Calculated properties

* triclinic RbAuS$_2$O$_8$ (P-1, no. 2): r²SCAN (remark: doubtful: two programs disagree under PBEsol) lattice constant b 5.042 Å; vs lab value: a = 4.236, b = 4.975, c = 8.89 Å (single crystal, single-crystal diffraction, on the paper's own axes)
* orthorhombic sulfuryl chloride (Fdd2, no. 43): r2SCAN+D3(BJ) (remark: doubtful) lattice constant b 14.74 Å, lattice constant c 5.698 Å
* orthorhombic B$_5$N$_4$P (Imm2, no. 44): r²SCAN (remark: doubtful: two programs disagree under PBEsol) lattice constant b 13.60 Å, mean distance from the P site to its 4 nearest neighbours 1.844 Å
* monoclinic Fe$_2$As$_2$O$_7$ (C2/m, no. 12): GGA-PBEsol (remark: doubtful) lattice constant b 8.455 Å, lattice constant c 5.034 Å, mean distance to the nearest neighbour 1.796 Å
* monoclinic PtSeSO$_8$ (Cm, no. 8): r2SCAN+D3(BJ) (remark: doubtful) lattice constant b 6.705 Å
* monoclinic bismuth tantalate (C2, no. 5): HSE (remark: doubtful: two programs disagree under PBEsol) lattice constant b 5.529 Å
* orthorhombic PtNO$_2$F$_6$ (Cmmm, no. 65): r2SCAN+D3(BJ) lattice constant b 6.884 Å, lattice constant c 5.547 Å, density 4.635 g/cm³, mean distance to the nearest neighbour 1.660 Å, shortest distance from F to its first shell of neighbours 1.884 Å, longest distance from F to its first shell of neighbours 1.902 Å
* monoclinic PNO$_2$F$_6$ (C2/m, no. 12): HSE06+D3 lattice constant b 5.676 Å, lattice constant c 4.906 Å, density 2.608 g/cm³, mean distance to the nearest neighbour 1.465 Å, β of the conventional cell 91.14 °
* triclinic LiGe$_2$H$_3$O$_5$ (P1, no. 1): r²SCAN (remark: doubtful: two programs disagree under PBEsol) lattice constant b 6.281 Å
* orthorhombic NiNO$_2$F$_6$ (Cmmm, no. 65), P = 1.5 GPa: r2SCAN+D3(BJ) lattice constant b 6.552 Å, lattice constant c 5.385 Å, density 3.318 g/cm³, mean distance to the nearest neighbour 1.559 Å, mean distance from the Ni site to its 6 nearest neighbours 1.751 Å
* monoclinic carbon dioxide (C2/c, no. 15): r2SCAN+D3(BJ) lattice constant b 6.120 Å, density 1.599 g/cm³, mean distance to the nearest neighbour 1.160 Å, β of the conventional cell 103.1 °; vs lab value: CO2 (dry ice, Pa-3): density = 1560 kg/m³
* WHfMoO6 (P1, No. 1): GGA-PBEsol (remark: not the ground state; doubtful) lattice constant b 5.039 Å, lattice constant c 7.016 Å
* monoclinic CaClI (C2/m, no. 12), +3% strain applied along the [001] axis: HSE06+D3 lattice constant b 4.312 Å, lattice constant c 7.646 Å, density 3.073 g/cm³, mean distance to the nearest neighbour 2.888 Å, shortest distance from Ca to its first shell of neighbours 2.756 Å, longest distance from Ca to its first shell of neighbours 2.777 Å
* Zn3Al (C2/m), -2% biaxial strain in the (010) plane: r²SCAN (remark: doubtful: the k-mesh, or the interpolation on it, may be too coarse) lattice constant b 3.021 Å, density 6.243 g/cm³, longest distance from Zn to its first shell of neighbours 3.021 Å, strain normal to the (010) plane 3.585 %
* monoclinic W$_2$O$_2$Cl$_5$F (C2/m, no. 12): r2SCAN+rVV10 (remark: doubtful: two programs disagree under rVV10) lattice constant b 13.62 Å
* orthorhombic Ba$_2$Zn$_2$GePb (Amm2, no. 38): r²SCAN lattice constant b 4.607 Å, lattice constant c 7.994 Å, density 6.240 g/cm³, mean distance to the nearest neighbour 2.959 Å, mean distance from Ge to its 3 nearest neighbours 2.662 Å
* monoclinic mercury(II) molybdate (C2/c, no. 15): r²SCAN lattice constant b 6.136 Å, lattice constant c 5.139 Å, density 7.241 g/cm³, mean distance to the nearest neighbour 1.845 Å, β of the conventional cell 111.6 °; vs lab value: a = 11.282, b = 6.055, c = 5.154 Å (structure determination, on the paper's own axes)
* La5Ga (Cmmm): r²SCAN (remark: doubtful: two programs disagree under PBEsol) lattice constant b 16.27 Å
* monoclinic HfSnSe$_2$Te$_2$ (C2/m, no. 12), under biaxial strain of +2% in the (100) plane: rVV10 lattice constant b 4.009 Å, lattice constant c 7.455 Å, density 6.443 g/cm³, mean distance to the nearest neighbour 2.857 Å, shortest distance from Sn to its first shell of neighbours 2.959 Å, longest distance from Sn to its first shell of neighbours 3.035 Å
* monoclinic Ag$_3$SiF$_7$ (Cm, no. 8), under biaxial strain of +4.5% in the (100) plane: GGA-PBEsol lattice constant b 7.397 Å, mean distance to the nearest neighbour 1.882 Å, shortest distance from F to its first shell of neighbours 1.677 Å, longest distance from F to its first shell of neighbours 2.269 Å
* H3BOF4 (P-1), at 4.5 GPa: r2SCAN+D3(BJ) (remark: doubtful: two programs disagree under rVV10) lattice constant b 5.798 Å, longest distance from F to its first shell of neighbours 1.586 Å, change in volume -13.61 %; vs lab value: H3BOF4 (P-1): a = 4.758, b = 6.047, c = 6.352 Å (on the paper's own axes)
* CuBOSe (Cc), at 1.5 GPa: GGA-PBEsol (remark: doubtful) lattice constant b 8.416 Å
* orthorhombic germanium dioxide (Ama2, no. 40): r²SCAN (remark: doubtful: two programs disagree under PBEsol) lattice constant b 8.969 Å
* orthorhombic CuSiSO$_2$ (Pmc2$_1$, no. 26): rVV10 (remark: doubtful) lattice constant b 6.233 Å, lattice constant c 8.033 Å